First-principles data

At the SCAN level, the (111) surface of cubic K2PtBr6 [Fm-3m] (5.8 Å film) shows a calculated smallest direct gap of 1.982 eV.
According to revPBE+D3(BJ), a film, in (111) orientation, of SrF2 (about 10 Å thick) has a calculated smallest direct gap of 6.684 eV.
At the r²SCAN level, the (010) surface of InGaAl2Sb4 [Cm] (4.4 Å film) shows a calculated smallest direct gap of 1.639 eV.
According to LDA, a (010)-oriented surface of ordered K0.8Na0.2Cl [Immm] (12.3 Å film) has a calculated smallest direct gap of 4.982 eV.
At the GGA-PBE level, a (100)-oriented surface of AgNa4Cl5 [Immm] (6.0 Å film) shows a calculated smallest direct gap of 1.608 eV.
Experiment gives bulk GaCuO2 (Pna21) a band gap of 1.47 eV (powder, diffuse reflectance absorption edge). At the r²SCAN level, a (11-20)-oriented surface of delafossite GaCuO2 (8.9 Å film) shows a calculated smallest direct gap of 0.985 eV.
At the rev-vdW-DF2 level, a 2D form of 2H-WTe2 (1 layer) shows a calculated smallest direct gap of 1.093 eV.
In the lab, Sb2S3 (Pnma) shows a smallest direct gap of 1.72 eV (single crystal, direct, optical absorption). According to HSE06@PBE, Sb2S3 [C2/m] has a calculated smallest direct gap of 1.581 eV.
At the HSE06 level, a (110)-oriented surface of TiSnO4 [I41md] (9.5 Å film) shows a calculated smallest direct gap of 3.864 eV.
At the PW91 level, a 2D form of CdPTe3 [R-3] (1 layer) shows a calculated smallest direct gap of 0.719 eV.
According to HSEsol, CdCaI4 [P2/m] has a calculated smallest direct gap of 3.257 eV.
At the LDA level, the (11-20) surface of PbSiGe2 [P3m1] (8.3 Å film) shows a calculated smallest direct gap of 0.723 eV.
According to GGA-PBEsol, the (010) surface of CsHClF [Ima2] (10.3 Å film) has a calculated smallest direct gap of 4.995 eV.
According to GGA-PBEsol, a (010)-oriented surface of HfSiO4 [Cmmm] (6.5 Å film) has a calculated smallest direct gap of 2.033 eV.
Experimentally, bulk PbF2 (cubic, Fm-3m) has a band gap of 5.0 eV. According to LDA, a (111)-oriented surface of PbF2 [Fm-3m] (10.4 Å film) has a calculated smallest direct gap of 4.154 eV.
At the HSE06 level, a (110)-oriented surface of CaHF [F-43m] (11.5 Å film) shows a calculated smallest direct gap of 5.153 eV.
At the HSE06@PBE level, HfSSe [P3m1] shows a calculated smallest direct gap of 2.498 eV.
At the GGA-PBEsol level, ordered Mg0.25Cd0.25Zn0.5O [P3m1] shows a calculated smallest direct gap of 0.536 eV.
Measurements on SnCdO3 (Pnma) find an optical gap of 3.0 eV (at an unstated temperature). At the HSE06@PBE level, SnCdO3 [C2/m] shows a calculated smallest direct gap of 2.289 eV.
Experiment gives bulk ZnGeN2 (Pna21) a band gap of 3.3 eV (approximate value). According to HSE06@PBE, the (100) surface of orthorhombic ZnGeN2 [Pna21] (10.9 Å film) has a calculated smallest direct gap of 2.314 eV.
At the HSE06 level, the (11-20) surface of SrCaSTe [R3m] (11.0 Å film) shows a calculated smallest direct gap of 2.437 eV.
According to LDA, the (100) surface of CaMgH4 [P21/m] (17.3 Å film) has a calculated smallest direct gap of 2.753 eV.
According to r²SCAN, the (001) surface of InGaAlN3 [P21] (4.9 Å film) has a calculated smallest direct gap of 1.678 eV.
At the LAK level, a (11-20)-oriented surface of ordered GaP0.2As0.4Sb0.4 [R3m] (6.2 Å film) shows a calculated smallest direct gap of 0.623 eV.
In experiments on MgTe (P63mc), the band gap is 3.49 eV (β, wurtzite, direct). According to WC, wurtzite MgTe has a calculated smallest direct gap of 2.274 eV.
According to HSE06@PBE, the (100) surface of LaSi2TaO8 [I-4m2] (3.4 Å film) has a calculated smallest direct gap of 3.813 eV.
At the LDA level, ordered Sn0.5Ge0.5BrI [P2/m] shows a calculated smallest direct gap of 1.598 eV.
Measurements on Mg0.25Zn0.75O (alloy, wurtzite, P63mc) find a band gap of 3.8 eV (film, 300 K, optical absorption). At the GGA-PBEsol level, a (11-20)-oriented surface of ordered Mg0.25Zn0.75O [R3m] (6.4 Å film) shows a calculated smallest direct gap of 1.674 eV.
According to GGA-PBE, a (110)-oriented surface of zinc-blende Sn0.5Ge0.5 (4.3 Å film, hydrogen-capped) has a calculated smallest direct gap of 1.702 eV.
According to GGA-PBE, AlIn2Sb3 [P3m1] has a calculated smallest direct gap of 0.219 eV.
According to LDA, a 2D form of Sn3PbO4 [Amm2] (1 layer) has a calculated smallest direct gap of 2.775 eV.
At the GGA-PBE level, a (11-20)-oriented surface of Cd2AsCl [P3m1] (4.5 Å film) shows a calculated smallest direct gap of 2.022 eV.